Simulation summary

compound, symmetry, system, expt., functional, E_vac − EF [eV]
tetragonal Hf2Hg(001), I4/mmm, "terminated by a half layer of Hg, with Hf beneath", -, DFT-r2SCAN, 4.07
SrAl4, I4/mmm, "(001) surface, ending in Al over 2 Al", "SrAl4 (body-centred tetragonal, I4/mmm): work function 3.05 eV (film, (001) face, UPS secondary electron cutoff)", DFT-r2SCAN, 4.01
hexagonal HoAgSn(10-12), P63mc, "Sn-terminated, with Ag and 2 Ho beneath", -, DFT-r2SCAN, 4.06
monoclinic ScHf2Zr3N6(10-1), C2/m, "ScHf2Zr3N6-terminated, with ScHf2Zr3N6 beneath", -, DFT-r2SCAN, 2.04